Calculated properties

| formula | symmetry | case | functional | result | lab value |
|---|---|---|---|---|---|
| Sr₂YScAg₄Zn₄ | No. 12 | shear strain of +1.12% between the [001] and [010] directions | r²SCAN | density of states within about 0.4 eV of the Fermi level 0.711 states/eV per atom; energy relative to the unstrained cell 0.164 meV/atom; shear stress 0.205 GPa | - |
| VSi2 | I4/mmm | - | r²SCAN | bulk modulus 186 GPa | VSi2 (P6222): bulk modulus = 167.2 GPa (single crystal, Hill average of measured single-crystal elastic constants) |